First-principles data

PBEsol+DMFT gives Ti3TaO (Pm-3m) a largest persistent d-electron local moment in the paramagnet of 0.106 Bohr magnetons, a maximum short-time (τ = 0) d-shell moment of 1.585 Bohr magnetons and a quasiparticle mass enhancement of 1.152.
r2SCAN gives Ti10PbSi (C2/m) a density of states N(E) averaged over approximately E_F ± 0.4 eV of 1.135 states/eV per atom.
vdW-DF gives MnCrAl (P4/nmm) a density of states N(E) averaged over approximately E_F ± 0.2 eV of 0.804 states/eV per atom.
HSE06 gives yttrium orthoaluminate (YAlO3) (R-3c) a computed minimum direct energy gap of 6.856 eV.
MACE-MPA-0 (machine-learned potential) gives rutile SnO2 (P42/mnm) a cell volume per atom of 13 Å^3/atom. Experiment gives SnO2 (P42/mnm) a volume of 11.97 Å³/atom (diffraction).
r2SCAN gives In2Al5As4P3 (R3m) (-1% biaxial strain in the (0001) plane) an elastic strain energy of 2.448 meV/atom and a mean in-plane stress σ_∥ (positive = tensile) of -1.707 GPa.
LAK predicts that Ca2FeCo3Si2P2 (C2) (-2.4% biaxial strain in the (001) plane) has a density of states N(E) averaged over approximately E_F ± 0.2 eV of 0.355 states/eV per atom.
PET-MAD-S 1.6 (machine-learned potential) predicts that Al3GaSnAs2Se (Cm) has a B_0 of 58 GPa.
SevenNet-l3i5 (machine-learned potential) gives TiCu3Zn4 (P4/mmm) (remark: doubtful: it relaxed to a cell whose proportions differ from the given one's by over 8%) a B_0 of 115 GPa.
RPA@r²SCAN gives AuPbSb (F-43m) a heat of formation of 0.0 eV/atom.
SevenNet-l3i5 (machine-learned potential) gives TaMo2N (Cmmm) a heat of formation of -0.4 eV/atom.
PET-OMat-S (machine-learned potential) gives Ag5InSb (P4/mmm) a lowest optical phonon frequency at Γ (imaginary shown as negative) of 60.06 cm-1.
PBEsol predicts that SrMg2P2 (P-3m1) (remark: without LO-TO splitting) has a highest optical phonon frequency at Γ of 312 cm-1.
r2SCAN gives YAu2In (Fm-3m) (on the lattice of ZrAu2In) an average nearest-neighbor distance of 2.932 angstrom and a mean distance d_avg of the 8 nearest atoms from the Y site of 2.932 angstrom.
HSE12s predicts that MoRu2IrAl2 (I4mm) has a computed band gap of 0.0 eV.
optB86b-vdW predicts that WPtNi (I4mm) has a cell volume per atom of 14 Å^3/atom.